Q: What does r2SCAN give for Mg4In2AsPN8 [Pm]?
A: The volume is 12.3 Å³ per atom.

Experimentally, YTaO4 (P2/c) has a volume of 12.25 Å³/atom (diffraction).
Task: estimate the PBEsol result for M'-type yttrium tantalate.
Answer: volume 12.1 Å³ per atom

Task: estimate the PBEsol result for HgTa2O6 [P42/mnm] (+3% biaxial strain in the (001) plane).
Answer: volume 13.1 Å³ per atom

Task: estimate the PBEsol result for PtNi2Cu2Al5 [P4mm, no. 99].
Answer: volume 12.7 Å³ per atom

Task: estimate the r2SCAN result for strontium nickelate [P63mc, no. 186] ((11-20)-plane biaxial strain: -0.75%).
Answer: volume 11.9 Å³ per atom

Task: estimate the r2SCAN+rVV10 result for VRh6In [P4/mmm].
Answer: volume 14.1 Å³ per atom

Q: What does r2SCAN give for Ga5Al3N4As4 [R3m, no. 160]?
A: The volume is 16.5 Å³ per atom.

Q: What does OFR2 give for Cr3Mo3Si2 [R-3, no. 148] (P = 2.5 GPa)?
A: The volume is 12.7 Å³ per atom.

Task: estimate the r2SCAN result for RbPdAu3C6N6 [P312].
Answer: volume 19.5 Å³ per atom

Task: estimate the HSE06 result for Cu2AlGaSe4 [I-4, no. 82].
Answer: volume 22.2 Å³ per atom

Q: What does HSE06+D3 give for CdClI [P21/m, no. 11]?
A: The volume is 32.6 Å³ per atom.

Task: estimate the PBEsol result for Ta2W5 [C2/m, no. 12] ((001)-plane biaxial strain: +3%).
Answer: volume 16.7 Å³ per atom

Task: estimate the MACE-MPA-0 (machine-learned potential) result for GdAgOSe [P4/nmm, no. 129].
Answer: volume 18.9 Å³ per atom

Q: What does HSE06 give for Hf2Sn2C3O [R-3m, no. 166] (P = 15 GPa)?
A: The volume is 12.2 Å³ per atom.

Q: What does HSE06 give for Pd2CuSn [P4/mmm, no. 123]?
A: The volume is 15.4 Å³ per atom.

Task: estimate the optPBE-vdW result for Ta7Mo [P4/mmm] (+2% biaxial strain in the (001) plane).
Answer: volume 18.3 Å³ per atom

Task: estimate the rev-vdW-DF2 result for HfSnTe4 [Cmc21].
Answer: volume 31.4 Å³ per atom

Experiment gives AgNbO3 (Pbcm) a volume of 12.15 Å³/atom (292 K, diffraction).
Q: What does r2SCAN give for silver niobate [C2/m, no. 12]?
A: The volume is 13.3 Å³ per atom.

As measured, unstrained BaCu2O2 (I41/amd) has a volume of 16.48 Å³/atom (diffraction).
Task: estimate the r2SCAN result for BaCu2O2 [I41/amd] (+3% uniaxial strain along [001]).
Answer: volume 16.6 Å³ per atom

Task: estimate the vdW-DF3-opt1 result for Ca6Al2O [Fm-3m].
Answer: volume 25.6 Å³ per atom

Measurements on CO2 (Pa-3) find a volume of 14.82 Å³/atom (150 K, diffraction).
Q: What does MACE-MPA-0 (machine-learned potential) give for carbon dioxide [Cc, no. 9]?
A: The volume is 8.3 Å³ per atom.

Task: estimate the HSE06 result for Au6Cd [R-3, no. 148].
Answer: volume 18.0 Å³ per atom

Task: estimate the PET-OMAD-S (machine-learned potential) result for ScInS2 [P63/mmc, no. 194] ((10-10)-plane biaxial strain: +1%).
Answer: volume 21.7 Å³ per atom

Task: estimate the PET-OMat-S (machine-learned potential) result for Ti6In2N [P-3m1].
Answer: volume 16.4 Å³ per atom